DFT results

- AgCuGeSe3 (space group Cc): DFT-r2SCAN lattice constant a 7.029 Å, lattice constant b 12.17 Å, lattice constant c 7.082 Å, density 5.663 g/cm³, mean distance to the nearest neighbour 2.416 Å, β of the conventional cell 111.4 °
- Cd2Ge2PBiAs2 (space group C2): PET-OMat-S (machine-learned potential) shear modulus (Hill average) 22.29 GPa, Young's modulus (Hill average) 57.69 GPa, highest zone-centre vibration of the computed cell 322.3 cm⁻¹, energy of mixing from Cd2Ge2PAs3 and Cd2Ge2PBi3 in the C2 structure 13.13 meV/atom, Poisson's ratio (Hill average) 0.294, longitudinal speed of sound in a polycrystal 3.662 km/s
- Hf3Ti2S10 (space group C2/m): PET-MAD-S 1.6+D3(BJ) (machine-learned potential) formation energy -1.8 eV/atom
- Al2InP3 (space group Cc), (010) surface, 17.8 Å thick: HISS ionization potential 6.3 eV
- La2NBi (space group P4/nmm), (100) surface, 11.9 Å film: BEEF-vdW work function 3.1 eV
- Hf4SSe6Te (space group P3m1), As_Se center (site 6 of 6), 1 out of 24: r²SCAN+D3(BJ) substitution energy 2.1 eV
- ReMoS4 (space group C2/m), sheet, 1 ML: rev-vdW-DF2 work function 5.9 eV
- MoNiB2, (001) film, about 13 Å thick (on the ordered crystal's own axes), with Co for the outermost Ni: DFT-PBEsol magnetic moment 0.0 μB/atom
- GaNa3I4 (space group I4/mmm), (100) surface, 16.0 Å thick: DFT-r2SCAN electron affinity 2.4 eV
- β-GaS (space group P63/mmc), Ta substituting for Ga, 1 in 16: r²SCAN+D3(BJ) calculated widest gap near the Fermi level 0.423 eV, calculated gap between filled and empty levels 0.339 eV [experimental value: undoped GaS (beta polytype, hexagonal, P63/mmc): band gap = 2.59 eV (77 K)]
- BiInS (space group C2/m), sheet, 2L: r²SCAN+D3(BJ) ionization potential 4.9 eV
- RuB2 (space group Pmmn), Ga_Ru center, 1 out of 8: r²SCAN-L density of states within about 0.4 eV of the Fermi level 0.287 states/eV per atom
- SnGa2Au2Sr (space group P-3m1), (11-20) surface, 9.0 Å thick: HSE12s calculated band gap 0.0 eV
- Nb2FeO6 (space group C2/m), (010) surface, 3.7 Å thick: DFT-PBEsol ionization potential 4.4 eV
- InPdSr (space group P-62m), (10-10) surface, 19.6 Å thick: r²SCAN+D3(BJ)-ATM (remark: doubtful) density of states within about 0.2 eV of the Fermi level 0.527 states/eV per atom
- PtFe2Ta (space group I-4m2), (100) surface, 7.4 Å thick: DFT-r2SCAN (remark: doubtful: it includes the strain energy of another functional's geometry) surface energy 2.7 J/m2